RuPt2Ni2Al5 [P4mm, #99] / PET-OMat-S (machine-learned potential) / incompressibility: 174 GPa
Rb4NaLiB2P4 [Cm], on the lattice of K4NaLiB2P4 / DD-RSH-CAM / calculated electronic band gap: 3.06 eV
Fe2CoPt2Ni3 [Pmmm, #47], at 4 GPa / DFT (r2SCAN) / d_max from Co to its first coordination shell: 2.589 Å / change in cell volume: -1.756 %
Cs2LiBiI6 [Fm-3m] / DFT (r2SCAN) / formation enthalpy: -1.36 eV/atom
Ga3PAsSb [P3m1] / hybrid DFT (HSE06) / calculated electronic band gap: 0.32 eV
L10 CoPt, +1.5% biaxial strain in the (001) plane / DFT (PBEsol) / average volume per atom: 13.1 Å3/atom [expt.: unstrained CoPt (P4/mmm): volume = 13.34 Å³/atom (diffraction)]
CoAuAl [F-43m, #216] / PBEsol+SOC (remark: not the ground state) / magnetization M: 0.49 μB/atom
EuGe2-type BaSi2, -1.5% biaxial strain in the (11-20) plane / WC / density of states within about 0.2 eV of the Fermi energy: 0.289 states/eV per atom / mean magnitude of the group velocity on the Fermi surface: 6.179 10⁵ m/s
Sr4MgZn3 [Cmmm, #65] / DFT (r2SCAN) / average volume per atom: 30.8 Å3/atom
CoNiAgAl3 [I4/mmm, #139], I4/mmm order with 80% unlike pairs / DFT-LDA (remark: doubtful: it includes the strain energy of another functional's geometry) / energy relative to the I4/mmm ordering with 100% unlike pairs: -5.254 meV per atom
CsTaBr6 [C2/m, #12] / mBEEF / average volume per atom: 40.5 Å3/atom
Sn3PtS6Se2 [P3m1, #156] / HLE17 / effective mass of electrons: 0.63 m_e